First-principles data

Ba₂InPbP, slab model of the (010) surface, thickness ≈ 10 Å, indices referred to the ordered cell, Al substituted for the outermost In
functional: hybrid DFT (HSE06)
electron affinity χ: 2.75 eV

C1b MnPtSn
functional: r2SCAN+rVV10
mean density of states in a window of roughly ±0.4 eV centred on E_F: 0.521 states/eV per atom
spin polarization P close to the Fermi level: -18.33 %
maximum local spin moment: 4.162 Bohr magnetons
expt.: ordered moment = 3.52 μB (cubic half-Heusler, for Mn, 2 K, powder neutron diffraction)

hexagonal HfNbN₂ in P6̄m2
functional: hybrid DFT (HSE06)
mean density of states in a window of roughly ±0.4 eV centred on E_F: 0.232 states/eV per atom

orthorhombic ZrMoSi(010) slab in Pnma, 5.2-Å-thick slab
functional: hybrid DFT (HSE06)
mean density of states in a window of roughly ±0.2 eV centred on E_F: 0.653 states/eV per atom

SrAg3Al2 in P6/mmm, In substituting for Ag, 1 in 18
functional: r2SCAN+SOC
mean density of states in a window of roughly ±0.4 eV centred on E_F: 0.409 states/eV per atom

tetragonal MgCr₂Te₄ in I4₁/amd, Co substitutional on Cr (Co_Cr), 1-in-8 replacement
functional: hybrid DFT (HSE06)
calculated width of the largest electronic gap close to E_F: 0.470 eV
calculated HOMO-LUMO gap: 0.470 eV
total spin magnetic moment of the cell: 21 Bohr magnetons
maximum local spin moment: 3.365 Bohr magnetons

hexagonal Ru₅Ir(101̄0) slab in P6̄2m, 8.1-Å-thick slab
functional: hybrid DFT (HSE06)
workfunction: 4.32 eV

Nb₂SC MAX phase in P6₃/mmc, neutral He interstitial (Heᵢ), 32-atom simulation cell
functional: DFT (PBEsol)
maximum host-atom displacement: 0.147 angstrom

cubic Nb₃In in Pm3̄n, Pd substitutional on In (Pd_In), 1-in-8 replacement
functional: r2SCAN+rVV10
mean density of states in a window of roughly ±0.4 eV centred on E_F: 1.167 states/eV per atom

sigma-nickel(II) pyrophosphate
functional: DFT (PBEsol)
remark: not the ground state
magnetization M: 0.36 μ_B/atom

hexagonal Ba₂Sr₃Ga₅Sn in P6̄m2, As substitutional on Sn (As_Sn), 1-in-4 replacement
functional: r2SCAN+SOC
remark: doubtful: it includes the strain energy of another functional's geometry
ΔE_sub: -0.72 eV

monoclinic Zn₂SnAs₃ in Cc
functional: HISS
mean density of states in a window of roughly ±0.4 eV centred on E_F: 0.342 states/eV per atom

cubic Zr₃AuN in Pm3̄m
functional: vdW-DF-C09
calculated E_g: 0.00 eV

Sc5ZrRh4 in P4/mmm
functional: DFT (r2SCAN)
unit cell dimension a: 3.216 angstrom
c lattice constant: 17.36 angstrom

tetragonal LaSc₅Al₄ in P4/mmm, Y substitutional on La (Y_La), 1-in-4 replacement
functional: optB88-vdW
mean density of states in a window of roughly ±0.4 eV centred on E_F: 0.708 states/eV per atom

tetragonal Sr₂OPo in P4/nmm
functional: DFT (r2SCAN)
formation energy per atom: -2.38 eV atom⁻¹